According to SevenNet-0 (machine-learned potential), Ba6PtSnO2 [No. 123] (remark: without LO-TO splitting) has a maximum zone-center phonon frequency (no LO-TO splitting) of 280 cm^-1.
At the RPBE level, PbMn5SeTe5 [No. 156] shows a highest spin magnetic moment among all atomic sites of 4.264 Bohr magnetons.
In experiments on HfSiO4 (I41/amd), the volume is 10.73 Å³/atom (diffraction). At the PBEsol+U level, HfSiO4 [No. 65] shows an atomic volume of 10.2 Å^3/atom.
At the DFT (PBE) level, BaSrHf2O6 [No. 123] (+2% (100) biaxial strain) shows an average electron effective mass of 0.57 m_e.
Experimentally, NbP (I41md) has a bulk modulus of 207 GPa (synchrotron XRD in a diamond anvil cell). According to PET-OMAD-S (machine-learned potential), NbP [P-6m2] has a bulk modulus of 176 GPa.
According to DFT (PBEsol), a 2D slab of ordered Hf0.5Zr0.5Se2 (remark: doubtful) has an average electron effective mass of 0.29 m_e.
At the BLYP level, BaAl2TiO6 [P4/mmm] shows a calculated E_g of 0.44 eV.
According to DFT (PBEsol), Mo2Re2ZnAl [No. 8] (+1.2% (100) biaxial strain) has an a-axis length of 9.361 Å, a unit-cell parameter b of 3.163 Å, a unit-cell parameter c of 6.349 Å, a mass density of 12.34 g/cm3, a nearest-neighbor distance averaged over all atoms of 2.633 Å and a smallest first-neighbour distance of zinc of 2.695 Å.
At the PET-OMat-S (machine-learned potential) level, RbLiSe2 [P63/mmc] shows an atomic volume of 29.9 Å^3/atom.
According to MACE-MPA-0 (machine-learned potential), Co3NiSi8 [No. 65] (-1.5% (001) biaxial strain) has a ΔE vs. the undeformed cell of 6.562 meV per atom and an average in-plane normal stress (+ tensile, − compressive) of -5.510 GPa.
At the PET-OMat-S (machine-learned potential) level, CaMnN2 [No. 194] (under biaxial strain of +1.5% in the (11-20) plane, other dimensions fixed) shows a ΔE vs. the undeformed cell of 6.735 meV per atom and an average in-plane normal stress (+ tensile, − compressive) of 6.382 GPa.
According to PET-OMAD-S (machine-learned potential), ordered AlSb0.75As0.25 [No. 38] (+0.8% (001) biaxial strain) has an atomic volume of 27.7 Å^3/atom.
At the DFT (PBE) level, NbOTe [No. 31] (at p = 5 GPa) shows a density of electronic states g(E) within roughly 0.2 eV on either side of the Fermi level of 0.597 states/eV per atom.
At the DFT (PBEsol) level, Ba2Ag2PAs [No. 187] shows an a-axis length of 4.499 Å, a mass density of 6.378 g/cm3 and a nearest-neighbor distance averaged over all atoms of 2.862 Å.
At the r2SCAN meta-GGA level, Pb2HfZrO6 [No. 107] shows a calculated lowest direct bandgap of 3.067 eV.
According to MACE-MPA-0 (machine-learned potential), MoSn3S8 [R-3m] has a bulk modulus of 34 GPa.
At the DFT (PBE) level, ZrCu2Ag [Fm-3m] shows a ΔH_f of -0.10 eV per atom.
At the DFT (PBEsol) level, Sr2AlTaO6 [No. 12] (under uniaxial strain of +1.5% in the [010] direction) shows an atomic volume of 11.9 Å^3/atom.
According to DFT (PBEsol), CoAl [No. 221] (with the lattice vectors of IrAl) has a density of electronic states g(E) within roughly 0.2 eV on either side of the Fermi level of 0.591 states/eV per atom, an avg. Fermi velocity v_F of 2.638 10⁵ m/s and a highest spin magnetic moment among all atomic sites of 0.000 Bohr magnetons.
At the PET-MAD-S 1.6 (machine-learned potential) level, HgZnSe2 [R-3m] shows a ΔH_f of -0.31 eV per atom.
At the r2SCAN meta-GGA level, MgFeO3 [No. 148] (remark: doubtful: it includes the strain energy of another functional's geometry) shows a ΔH_f of -2.01 eV per atom.
According to DFT (PBE), TiMoPt2Ni2 [No. 12] (+2% (001) biaxial strain) has an atomic volume of 14.3 Å^3/atom.
At the DFT (PBE) level, AlTaO4 [No. 109] shows a calculated E_g of 2.62 eV.
In experiments on SiS2 (Ibam), the volume is 24.65 Å³/atom (diffraction). At the PET-MAD-S 1.6+D3(BJ) (machine-learned potential) level, orthorhombic SiS2 shows an atomic volume of 24.6 Å^3/atom.